MoWO6 in No. 2 | r2SCAN+rVV10 | net moment: 0.00 μB per atom
Sr2Ca3As3 in P63/mcm, (10-13) surface | r2SCAN+rVV10 | surface energy: 0.70 J/m²
W2Ru5SiB2 in P4/mbm | DFT (r2SCAN) | net moment: 0.00 μB per atom
Ga4Zn2CdGe3N10 in No. 4 | hybrid DFT (HSE06) | energy of formation: -0.30 eV per atom
Nb in No. 136 | DFT (r2SCAN) | volume: 18.5 Å³ per atom [lab value: Nb (Im-3m): volume = 18.07 Å³/atom (diffraction)]
NaK3Ge4O6 in No. 146 | DFT (r2SCAN) | density: 3.55 g/cm³ | energy above competing phases: 86 meV/atom | cohesive energy: 4.16 eV/atom
Mo2FeBa3O12 in No. 15 | DFT (r2SCAN) | shear modulus: 23 GPa | Young's modulus: 62 GPa
Al2Cu2Ge in No. 164, (02-21) surface | DFT (r2SCAN) | work function: 4.38 eV
CoScSb in No. 216, (1 0 0) surface | DFT (r2SCAN) | surface energy: 1.25 J/m²
Ga3Sc8Ca3S16 in No. 166 | r2SCAN+rVV10 | shear modulus: 39 GPa | Young's modulus: 93 GPa
Nb2TaRbO8 in No. 13 | r2SCAN+rVV10 | shear modulus: 35 GPa | Young's modulus: 91 GPa
Sn3GeO8 in Immm | hybrid DFT (HSE06) | calculated band gap: 2.97 eV
Li2HgZnGa2S6 in C2, (130) surface | DFT (r2SCAN) | surface energy: 0.45 J/m²
Tm2Te2Se in No. 166 | DFT (r2SCAN) (remark: 4f levels left out) | calculated band gap: 1.15 eV
MgSnN2 in P-4m2 | r2SCAN+rVV10 | bulk modulus: 140 GPa
B9C2N9 in No. 187 | r2SCAN+rVV10 | energy of formation: -1.27 eV per atom
Sc5AsS6 in No. 1 | hybrid DFT (HSE06) | calculated least direct gap: 1.81 eV | calculated band gap with spin-orbit coupling: 1.25 eV
GaMg6Li5Na4Sb8O32 in No. 82 | DFT (r2SCAN) | net moment: 0.00 μB per atom
Re3Nb2Ta in No. 6 | DFT (r2SCAN) | energy of formation: -0.22 eV per atom
HfCo2Si2 in Pbcm | DFT (r2SCAN) | volume: 12.8 Å³ per atom
GeO2 in No. 87 | hybrid DFT (HSE06) | calculated band gap: 4.97 eV [lab value: GeO2 (rutile, P42/mnm): band gap = 4.68 eV (10 K, optical absorption)]
Mn2CrB3O9 in No. 15 | hybrid DFT (HSE06) | volume: 8.9 Å³ per atom
KPt2Sn in Pmmn | DFT (r2SCAN) | calculated band gap: 0.00 eV
Nb2SiSe4Cl3 in R3 | optB86b-vdW | density: 4.18 g/cm³ | energy above competing phases: 50 meV/atom | states at Fermi level: 0.27 per eV per atom